Calculated properties

crystal; space group; case; measured; theory; remark; result
CuBTeS; Cc; -; -; HSE06 hybrid DFT; -; "calculated least direct gap 1.74 eV; calculated band gap with spin-orbit coupling 1.71 eV"
MgZrO3; R-3; -; -; HSE06 hybrid DFT; -; static dielectric constant 15
full-Heusler SnHfCo₂; -; -; -; r2SCAN meta-GGA; -; "shear modulus 93 GPa; Young's modulus 236 GPa"
Sm₄O₄Se₃; Amm2; -; optical gap = 1.9 eV (roughly, at an unstated temperature, by diffuse reflectance); HSE06 hybrid DFT; 4f levels left out; calculated band gap 2.1 eV
AlPd₂Y₂; Immm; -; -; r2SCAN meta-GGA; -; volume 21 Å³/atom
GaZn₂O₂N; Cmc2₁; -; -; HSE06 with spin-orbit coupling where it matters, over all directions; -; electron effective mass 0.24 m_e
lead metagermanate (PbGeO₃); R-3; -; -; DD-RSH-CAM with spin-orbit coupling; -; calculated excess of the least direct gap over the band gap by DD-RSH-CAM 0.30 eV
Mn₃AgCl₈; C2/m; -; -; r²SCAN+rVV10; -; "density 3.40 g/cm³; energy above competing phases 28 meV/atom; cohesive energy 3.38 eV/atom"
Ba2MgGe2O7; P-421m; -; -; HSE06 hybrid DFT; -; calculated least direct gap 5.65 eV
MgLa₄; I4/mmm; -; -; r2SCAN meta-GGA; -; "density 5.38 g/cm³; energy above competing phases -14 meV/atom; cohesive energy 3.55 eV/atom; states at Fermi level 0.90 per eV per atom"
Rb2MgSnTe4; I-42m; -; -; r²SCAN+rVV10; -; "density 4.79 g/cm³; energy above competing phases -31 meV/atom; cohesive energy 3.05 eV/atom"
Ag₂KAsO₄; I-42m; gap: HSE06, wavelength: 589, thickness: 500; -; r²SCAN with independent particles and HSE06's gap; -; "spread of the onset of absorption between polarisations 0.37 eV; absorption coefficient at 589 nm 0.00 per μm; limiting solar efficiency of a film 500 nm thick 3.5 %; electronic permittivity by independent particles 3.51"
perovskite calcium zirconium sulfide; -; -; -; HSE06 hybrid DFT; -; calculated least direct gap 2.03 eV
kotulskite (PdTe); P63/mmc; (10-10) surface; -; r²SCAN+rVV10; -; work function 5.0 eV
Sc7P3; P63mc; (30-31) surface; -; r2SCAN meta-GGA; -; surface energy 1.4 J/m2
ordered Sn₀.₂₅Ge₀.₅Si₀.₂₅; I-42d; -; -; phonons at Γ and the response to a field (r²SCAN); -; "static permittivity, as AMSET was given it 16.5; polar phonon's effective energy 18 meV"